DFT results

| Compound | Symmetry | Case | Method | Result | experiment |
|---|---|---|---|---|---|
| Mn5FeSn2 | Amm2 | - | PBEsol | unit-cell edge length a 4.220 Å; lattice parameter b 5.369 Å; c 9.288 Å; volumetric mass density 8.963 g/cm3; average distance from each atom to its closest neighbor 2.482 Å; distance from tin to the closest atom in its first coordination shell 2.684 Å | - |
| Cs2RbNi2F9 | P63/mmc | - | PBE+U | unit-cell edge length a 6.239 Å; c 15.17 Å | - |
| Ta3Mo2C5 | Immm | -1% biaxial strain in the (100) plane | PBE | unit-cell edge length a 3.146 Å; lattice parameter b 4.393 Å; c 15.58 Å; volumetric mass density 12.26 g/cm3; average distance from each atom to its closest neighbor 2.196 Å; distance from tantalum to the closest atom in its first coordination shell 2.196 Å | - |
| Rb2Pt3S4 | Fmmm | - | PBEsol | unit-cell edge length a 6.379 Å; lattice parameter b 10.84 Å; c 12.85 Å; volumetric mass density 6.609 g/cm3; average distance from each atom to its closest neighbor 2.604 Å | a = 6.39, b = 10.84, c = 13.3 Å (diffraction, on the paper's own axes) |